Simulation summary

Within PET-MAD-S 1.6 (machine-learned potential), Zn5S3Te2 in R3m (-1% uniaxial strain along [11-20]) is found to have a cell volume per atom of 22.9 Å^3/atom.

BaSrTi2O6 in Amm2, No. 38 (+1.2% biaxial strain in the (001) plane) was studied in r²SCAN, where its cell volume per atom equals 12.7 Å^3/atom.

HfZrVN3 in Imm2, No. 44 (-2% biaxial strain in the (001) plane) was studied in PBEsol, where its cell volume per atom equals 10.5 Å^3/atom.

Ga2HfZrP4F2 in Imm2 (at 6 GPa) was studied in PET-OMAD-S+D3(BJ) (machine-learned potential), where its cell volume per atom equals 17.1 Å^3/atom.

Fe2Co3Cu3 in P-4m2 was studied in PBE, where its cell volume per atom equals 11.5 Å^3/atom.

LiIn3 in Pm-3m, No. 221 was studied in r2SCAN+D3(BJ)-ATM, where its cell volume per atom equals 22.4 Å^3/atom.

La2ScFeO6 in R-3 (at 20 GPa) was studied in r²SCAN, where its cell volume per atom equals 11.1 Å^3/atom.

Within CHGNet 0.3.0 (machine-learned potential), KLiTa2O6 in R3, No. 146 (+2.4% biaxial strain in the (0001) plane) is found to have a cell volume per atom of 13.3 Å^3/atom.

Within TPSS, Cu3Au-type TiPt3 is found to have a cell volume per atom of 15.1 Å^3/atom. Experimentally, it has a volume of 14.80 Å³/atom (diffraction).

Within PBE, Mo3Cr3Si2 in R32 (-1.5% uniaxial strain along [0001]) is found to have a cell volume per atom of 13.1 Å^3/atom.

Hf3ZrN4 in C2/m (C2/m order with 46% unlike pairs) was studied in PBEsol, where its cell volume per atom equals 11.4 Å^3/atom.

Within PET-OMAD-S+D3(BJ) (machine-learned potential), Sr2TiSnO6 in P4/mmm, No. 123 is found to have a cell volume per atom of 12.3 Å^3/atom.

Within RPBE, cubic SrSnO3 (at 5 GPa) is found to have a cell volume per atom of 14.0 Å^3/atom. In the lab, SrSnO3 (Pnma) at ambient pressure shows a volume of 13.07 Å³/atom (diffraction).

Within rigid-ion Morse (force field), ScAlO3 in P4/mbm, No. 127 is found to have a cell volume per atom of 9.9 Å^3/atom. In experiments on ScAlO3 (Pnma), the volume is 9.30 Å³/atom (283 K, diffraction).

Within PBEsol, InSbSeTe2 in Imm2, No. 44 is found to have a cell volume per atom of 28.4 Å^3/atom.

GeAl2SiO6 in P-6m2, No. 187 (at 3 GPa) was studied in PET-OMat-S (machine-learned potential), where its cell volume per atom equals 10.7 Å^3/atom.

Within GFN1-xTB (tight binding), wurtzite InAs in P63mc is found to have a cell volume per atom of 28.1 Å^3/atom. As measured, InAs (F-43m) has a volume of 27.79 Å³/atom (diffraction).

Within PET-OMAD-S (machine-learned potential), ZrSiO4 in Cmmm, No. 65 (at 3 GPa) is found to have a cell volume per atom of 10.1 Å^3/atom. In experiments on ZrSiO4 (I41/amd) at ambient pressure, the volume is 10.95 Å³/atom (diffraction).

BaSrZr2O6 in P4/mmm, No. 123 (+1% biaxial strain in the (001) plane) was studied in r²SCAN, where its cell volume per atom equals 14.8 Å^3/atom.

Within MACE-MPA-0 (machine-learned potential), CdZn4O5 in Cm, No. 8 (-1.6% biaxial strain in the (001) plane) is found to have a cell volume per atom of 13.1 Å^3/atom.

TaNbC2 in P-6, No. 174 (+3% biaxial strain in the (0001) plane) was studied in SevenNet-0 (machine-learned potential), where its cell volume per atom equals 12.7 Å^3/atom.

Within PBEsol, Fe2SbBr in R-3m, No. 166 is found to have a cell volume per atom of 20.3 Å^3/atom.

NaAlHf2O6 in P4/mmm, No. 123 was studied in r²SCAN, where its cell volume per atom equals 12.9 Å^3/atom.

alpha-NiS (+2.4% biaxial strain in the (0001) plane) was studied in PBEsol, where its cell volume per atom equals 13.1 Å^3/atom. In experiments on unstrained NiS (P63/mmc), the volume is 13.60 Å³/atom (diffraction).